When HfO2 (monoclinic, P21/c) is measured, the band gap is 5.7 eV. At the evGW0@r2SCAN level, cotunnite HfO2 in Pnma shows a calculated band gap of 4.98 eV.
At the r2SCAN level, V6WSi in Pm-3 (remark: doubtful) shows an electron-phonon coupling constant λ of 0.416 and an electronic MFP λe (T = 300 K) of 2.466 nm.
At the WC level, Ca2ZnGa in Fm-3m (on the lattice of Ca2AuGa) shows a lowest zone-centre optic mode frequency (negative when imaginary) of 84.55 cm-1.
At the PET-OMAD-S (machine-learned potential) level, YTiGe in P4/nmm (on the lattice of YZrGe) (remark: without LO-TO splitting) shows a highest-frequency Γ mode without LO–TO splitting of 236 cm-1.
At the r2SCAN level, Ag2AlBS4 in I-4 shows an εs of 8.5.
According to PBEsol, Ga5Al2P3Sb4 in R3m has a ΔHf of -0.20 eV per atom.
As measured, HfPtSi (Pnma) has a volume of 15.91 Å³/atom (diffraction). At the PET-OMAD-S (machine-learned potential) level, HfPtSi in P-62m shows an atomic volume of 15.9 Å^3/atom.
According to rVV10, Sc2BiSbSe4Te2 in Cm (remark: without LO-TO splitting) has a highest-frequency Γ mode without LO–TO splitting of 238 cm-1.
At the rVV10 level, solid hydrogen peroxide (HO) in P41212 shows a calculated band gap of 4.32 eV.
At the PBEsol level, VHfCN in I-4m2 shows a ΔHf of -1.05 eV per atom.
According to BEEF-vdW, SrIr5 in P6/mmm has a near-Fermi-level density of states (DOS, window half-width ≈ 0.2 eV) of 1.462 states/eV per atom, a shear modulus (VRH average) of 73.27 GPa, an E_Hill of 194.5 GPa, a C11 of 253.0 GPa, a C12 of 128.5 GPa and a C13 of 141.6 GPa.
At the PBEsol level, inverse Heusler Mn2FeGa in F-43m (remark: doubtful) shows a ΔHf of -0.10 eV per atom.
When La2O3 (P-3m1) is measured, the electronic permittivity is 4 (refractive index squared) and the refractive index is 2.03 (at 589 nm). According to PBEsol, La2O3 in Pbcn has an average high-frequency dielectric constant of 4.703 and a long-wavelength refractive index n∞ averaged over polarisation directions of 2.169.
In the lab, Rb2CrF5 (Pnma) shows a volume of 16.11 Å³/atom (diffraction). According to HSE03, Rb2CrF5 in P4/mmm has an atomic volume of 19.4 Å^3/atom.
At the PET-OMAD-S (machine-learned potential) level, CdMg4SSe4 in Imm2 shows a lowest zone-centre optic mode frequency (negative when imaginary) of 37.12 cm-1, an orientation-averaged phonon thermal conductivity at 300 K of 4.772 W m-1 K-1 and a direction-averaged lattice contribution to the thermal conductivity at 300 K with every element isotopically pure of 4.905 W m-1 K-1.
At the WC level, YRhCuZn in F-43m (on the lattice of YRhPdZn) shows a near-Fermi-level density of states (DOS, window half-width ≈ 0.2 eV) of 0.574 states/eV per atom and a mean Fermi velocity ⟨vF⟩ of 5.706 10⁵ m/s.